Computed values

Crystal	Space group	Case	Method	Remark	Result	expt.
cadmium titanium tin fluoride CdTi<sub>8</sub>Sn<sub>7</sub>F<sub>48</sub>	Fm-3m	-	PBE0	-	density ρ 3.03 g/cm^3; energy relative to competing phases 19 meV/atom	-
ordered Mg<sub>0.5</sub>Hg<sub>0.5</sub>Se	I-42d	-	r²SCAN+rVV10	-	modulus of rigidity 15 GPa; modulus of elasticity 40 GPa	-
cobalt vanadium selenide CoV<sub>2</sub>Se<sub>4</sub>	C2/m	-	GGA-PBEsol	-	modulus of rigidity 68 GPa; modulus of elasticity 171 GPa	-
Pt-Cd-Ga compound Pt<sub>3</sub>Cd<sub>2</sub>Ga	R-3m	neutral platinum vacancy	r²SCAN	-	total magnetic moment change ΔM upon vacancy formation 0.00 μ_B	-
Ag-In compound Ag<sub>6</sub>In	C2/m	-	r²SCAN	-	density ρ 10.09 g/cm^3; energy relative to competing phases 2 meV/atom; energy of cohesion 2.83 eV per atom; density of states at the Fermi energy 0.25 per eV per atom	-
ScSiO	P4/nmm	-	r²SCAN	-	density ρ 3.30 g/cm^3; energy relative to competing phases 138 meV/atom; energy of cohesion 6.04 eV per atom; density of states at the Fermi energy 0.17 per eV per atom	-
bismuth plutonium oxide Bi<sub>6</sub>PuO<sub>12</sub>	R-3	-	r²SCAN	-	incompressibility 61 GPa	-
silver tin selenide Ag<sub>3</sub>SnSe<sub>4</sub>	I-42m	neutral silver vacancy	r²SCAN+rVV10	-	total magnetic moment change ΔM upon vacancy formation 0.00 μ_B	-
vanadium nickel boride VNiB	Pnma	(001)-oriented surface, sites: 2	RPA, on RPBE's structures	-	CO adsorption energy (RPA) -1.74 eV	-
BaPt(AsO4)2	C2/m	-	evGW0	-	calculated band gap 4.25 eV	-
Si<sub>3</sub>As<sub>4</sub>(111) slab	P-43m	-	r²SCAN+rVV10	may be polar	specific surface energy 0.96 J m-2	-
La<sub>3</sub>AgSiS<sub>7</sub>	P6<sub>3</sub>	-	r²SCAN+rVV10	-	V/N 22.8 Å³/atom	volume 22.67 Å³/atom (293 K, diffraction)
CdS<sub>2</sub>O<sub>6</sub>F<sub>2</sub>	R-3	-	r²SCAN+rVV10	-	density ρ 3.29 g/cm^3; energy relative to competing phases -35 meV/atom; energy of cohesion 4.02 eV per atom	-
Ti-Mn compound Ti<sub>5</sub>Mn<sub>7</sub>	P-3m1	spin polarisation off	r²SCAN	-	modulus of rigidity 44.7 GPa; modulus of elasticity 125 GPa	-
rubidium cadmium oxide Rb<sub>2</sub>Cd<sub>2</sub>O<sub>3</sub>	P2<sub>1</sub>/c	(011)-oriented surface	r²SCAN	-	specific surface energy 0.49 J m-2	-
Nd6RhTe5	C2/m	-	r²SCAN	-	density ρ 6.98 g/cm^3; energy relative to competing phases -36 meV/atom; density of states at the Fermi energy 0.51 per eV per atom	-